Computed values

compound  symmetry  system  method  remark  result  experiment
tetragonal ordered AlP0.5Sb0.5  P-4m2  -1.2% uniaxial strain along [100]  DFT (PBE)  -  lattice parameter c 5.904 angstrom; volumetric mass density 3.435 g/cm3; average nearest-neighbor distance 2.486 angstrom; shortest Al nearest-neighbour distance 2.435 angstrom; maximum first-shell Al–neighbour separation r_max 2.634 angstrom; average strain perpendicular to the loading direction 0.293 %  -
rhombohedral AlAsBBi  R3m  -  PET-OMat-S (machine-learned potential)  -  elastic stiffness constant C44 35.58 GPa  -
tetragonal AsCa2K2Sb  P4mm  -  DFT (PBE)  -  lattice parameter a 5.235 angstrom; lattice parameter c 8.067 angstrom; volumetric mass density 2.667 g/cm3; average nearest-neighbor distance 3.177 angstrom  -
rhombohedral Ba3FeO6Y  R-3c  -  PBE+U  -  net spin moment 0.46 Bohr magnetons per atom  -
trigonal ordered Mg0.5Zn0.5O  P3m1  P3m1 order with 12% unlike pairs  DFT (PBEsol)  -  total energy with respect to the P3m1 configuration with 25% unlike-atom pairs 1.460 meV atom⁻¹  -
MgBa2TeO6  Fm-3m  -  DFT (r2SCAN)  -  Voigt–Reuss–Hill shear modulus 79.93 GPa; Hill-averaged Young's modulus 197.9 GPa; elastic stiffness constant C11 199.9 GPa; elastic stiffness constant C12 89.09 GPa; elastic stiffness constant C44 102.2 GPa  -
rutile (O2Ti)  -  +3.6% biaxial strain in the (001) plane  DFT (r2SCAN)  -  V/N 11.0 A^3/atom  unstrained O2Ti (P42/mnm): volume 10.41 Å³/atom (diffraction)
α-GeS  -  +2% biaxial strain in the (100) plane  DFT-LDA  -  calculated energy gap 1.23 eV  unstrained GeS (Pnma): band gap 1.65 eV
trigonal Bi2Mg2Sr  P-3m1  -  PET-OMat-S (machine-learned potential)  -  V/N 32.9 A^3/atom  -
tetragonal Co7Ta  P4/mmm  -  DFT-LDA  -  net spin moment 1.09 Bohr magnetons per atom  -
tetragonal InRb2ScSe4  I-42m  -  PET-OMat-S (machine-learned potential)  -  V/N 31.9 A^3/atom  -
ordered SnS0.5Se0.5  -  free-standing 2D crystal  WC  -  lowest optical phonon frequency at Γ (imaginary shown as negative) -53.13 1/cm  -
cinnabar (HgS)  P3221  -3% biaxial strain in the (0001) plane, other dimensions held  hybrid DFT (HSE06)  -  calculated energy gap 1.69 eV  unstrained HgS (red HgS, P3121): band gap 2.1 eV
In2TeSe  R3m  -  r²SCAN+D3(BJ)  doubtful: it includes the strain energy of another functional's geometry  formation energy per atom -0.54 eV/atom  -
orthorhombic InO4Sc3Se2  Amm2  -  MACE-MPA-0 (machine-learned potential)  -  lowest optical phonon frequency at Γ (imaginary shown as negative) -50.63 1/cm  -
Ni4Cd3Si3  Pm  -  SevenNet-l3i5 (machine-learned potential)  -  bulk modulus 100 GPa  -
orthorhombic Ag3Sn4  Amm2  -  DFT (PBE)  -  V/N 23.6 A^3/atom  -
orthorhombic As2Co2O7Rb2  Imm2  -  PBE+U  -  lattice parameter a 5.652 angstrom; b 9.613 angstrom; lattice parameter c 9.395 angstrom  -
trigonal ordered Hg0.5Zn0.5Te  P3m1  -  PET-OMAD-S (machine-learned potential)  -  V/N 31.2 A^3/atom  -
hexagonal MoRu  P-6m2  +2% uniaxial strain along [11-20], other dimensions held  MACE-MPA-0 (machine-learned potential)  -  strain energy 6.488 meV atom⁻¹; uniaxial stress (tension positive) 6.766 GPa  -
orthorhombic ordered In0.5Al0.5Sb  Pmn21  -1.5% biaxial strain in the (100) plane  DFT (PBEsol)  -  calculated energy gap 0.45 eV  -
wurtzite BeTe  P63mc  +0.75% biaxial strain in the (0001) plane  GW (G0W0@PBEsol)  -  calculated energy gap 3.02 eV  unstrained BeTe (F-43m): band gap 2.8 eV (indirect)
Ge2In2O5  P-3m1  -  r²SCAN+rVV10  -  calculated energy gap 0.48 eV  -
Mg3Cd2Zn3O8  P3m1  +3% uniaxial strain along [1-100]  PBE+D3  -  mh* (harmonic average over directions) 0.797 mₑ  -
orthorhombic CdGeO4Zn  Imma  +1.5% biaxial strain in the (010) plane  DFT (PBEsol)  -  lattice parameter a 6.073 angstrom; b 5.984 angstrom; lattice parameter c 9.032 angstrom; volumetric mass density 6.362 g/cm3; average nearest-neighbor distance 1.975 angstrom; shortest O nearest-neighbour distance 1.884 angstrom  -
monoclinic LaTaO4  P21/c  +0.5% uniaxial strain along [010]  DFT (r2SCAN)  -  mh* (harmonic average over directions) 2.031 mₑ; strain energy 0.185 meV atom⁻¹; uniaxial stress (tension positive) 1.005 GPa  -
rhombohedral Co3NiSi8  R-3m  -3% uniaxial strain along [1-100]  GFN1-xTB (tight binding)  -  V/N 13.8 A^3/atom  -
Pd  -  -2% biaxial strain in the (001) plane  PW91  -  V/N 15.2 A^3/atom  unstrained Pd (Fm-3m): volume 14.75 Å³/atom (diffraction)
CaTi2O5  Pmmn  at 5 GPa  DFT (PBE)  doubtful  conduction-band effective mass 1.14 mₑ  -
tetragonal GeO4Zr  P-4m2  -  DFT (PBE)  doubtful  mh* (harmonic average over directions) 1.633 mₑ  -
FeB-type HfSi  -  +2% uniaxial strain along [100], other dimensions held  rev-vdW-DF2  -  calculated energy gap 0.00 eV  -
hexagonal MoN2Ta  P-6m2  -  SevenNet-0 (machine-learned potential)  doubtful: it relaxed to a cell whose proportions differ from the given one's by over 8%; without LO-TO splitting  highest-frequency Γ mode without LO–TO splitting 575 1/cm  -